ordered Sc0.5Ga0.25Al0.25N (P2/m), -1% [100] uniaxial strain / HSE06 / calculated smallest direct gap: 2.226 eV
Sr2IrRhIn4 (Amm2) / PET-OMat-S (machine-learned potential) / bulk modulus: 48 GPa
LiAlC (F-43m) / PBEsol+D3(BJ) / mean electron mass: 0.26 m_e
NaAg3ZrSe4 (P-43m), -2% biaxial strain parallel to (111) / TASK / calculated band gap: 2.51 eV
SnSi5 (P3m1) / r2SCAN / calculated smallest direct gap: 0.693 eV
YVCu2Te4 (P2/m) / AM05 / net moment: 0.26 μB/atom
CsAuHgTe2 (Cmme) / HSE06 / mean electron mass: 0.48 m_e
ordered Ga0.2Al0.8N (Imm2), +0.5% [100] uniaxial strain / r2SCAN / longest distance from Ga to its first shell of neighbours: 1.957 Å / mean transverse strain: -0.118 %
Ge (R-3m) / MACE-MPA-0 (machine-learned potential) (remark: doubtful) / volume: 19.9 Å³/atom; vs experimental value: Ge (Fd-3m): volume = 22.63 Å³/atom (diffraction)
Mg2LaTaO6 (R-3) / GAM (remark: without LO-TO splitting) / top optical phonon: 728 cm-1
CsZnSbBr6 (P312) / SCAN+rVV10 (remark: doubtful) / mean electron mass: 1.51 m_e
K2CaCdSb2 (P-4m2), +2.4% [100] uniaxial strain / HSE06 / calculated band gap: 1.21 eV
SrIrZn2 (R3m), -4.5% biaxial strain in the (0001) plane, other dimensions held / r2SCAN / mean distance to the nearest neighbour: 2.620 Å / shortest distance from Sr to its first shell of neighbours: 3.136 Å / longest distance from Sr to its first shell of neighbours: 3.340 Å
monoclinic In2Ge2O7 / PBEsol / energy of formation: -1.68 eV/atom
Cd6SeTe5 (P3m1) / r2SCAN0 / calculated band gap: 2.21 eV
BeZn2Te3 (P3m1), at p = 1.5 GPa / r2SCAN / lowest optical phonon at the zone centre (negative if imaginary): 40.59 cm⁻¹
PdCu6Ge (P-6m2) / PBEsol / volume: 12.2 Å³/atom
VW2MoSi8 (P4/mmm) / PBEsol / calculated band gap: 0.00 eV
ordered Cs2CdSe1.5S0.5 (Cm) / PBEsol / bulk modulus: 20 GPa
LaPbSbO6 (P312), at p = 20 GPa / BLYP (remark: without LO-TO splitting) / top optical phonon: 694 cm-1
LiScPtSi (F-43m), +2% equibiaxial strain in (001), other strain components zero / r2SCAN / calculated smallest direct gap: 1.649 eV
CuAlSe2 (P63/mmc) / PBEsol (remark: doubtful) / static permittivity: 10.8; vs experimental value: CuAlSe2 (I-42d): static permittivity = 8.28 (in the basal plane, polarised infrared reflectivity)
Na2LiInBr6 (R3) / PET-MAD-S 1.6 (machine-learned potential) / volume: 29.4 Å³/atom
ZnAlPO (Pca21) / r2SCAN0 / calculated band gap: 3.23 eV
WCo (Pmma) / PBEsol+DMFT / largest lasting moment of a d shell in the paramagnet: 0.167 μB / largest instantaneous moment of a d shell: 1.467 μB / mass enhancement of the quasiparticles: 1.240
K3HF2 (P-3m1) / LAK / calculated band gap: 3.74 eV
MnCr2Se4 (P-1) / PBEsol / volume: 18.5 Å³/atom
ordered Mg0.125Zn0.875S0.875Se0.125 (P3m1), same cell size and shape as CdZn7S7Se / r2SCAN / calculated band gap: 2.27 eV
ordered CsK0.5Rb0.5PtC2 (Cm), -3% biaxial strain parallel to (010) / SCAN0 / calculated smallest direct gap: 2.328 eV
AgCuAl2S2Te2 (C2) / PBEsol (remark: doubtful) / hole mass (harmonic mean over directions): 0.640 m_e
NaGaO2 (I-42d), -2% biaxial strain parallel to (100) / RS-DDH / calculated smallest direct gap: 6.017 eV
Pt2CuAl (Fm-3m) / PET-OMAD-S (machine-learned potential) / lowest optical phonon at the zone centre (negative if imaginary): 112.0 cm⁻¹